compound  symmetry  case  theory  calculated E_g [eV]  measured
tetradymite-type Bi2Te2Se  R-3m  sheet, 1 layer  r2SCAN+D3(BJ)  1.16  bulk Bi2Te2Se (kawazulite, rhombohedral tetradymite-type, R-3m): band gap = 0.3 eV (single crystal, 295 K, infrared reflectance with Kramers-Kronig analysis)
tetragonal Na3AsS4 (sodium thioarsenate)  P-42_1c, No. 114  (001) slab, film 14.4 angstroms in thickness  HSE06@PBE  2.80  -
rhombohedral HfZrC2  R-3m, No. 166  (10-10) slab, film 3.8 angstroms in thickness  DFT (PBE)  0.41  -
α-quartz silica  P3_221, No. 154  (0001) slab, film 5.4 angstroms in thickness  PBE+D3(BJ)  3.74  bulk SiO2 (quartz, P3121): band gap = 9.0 eV (approximate)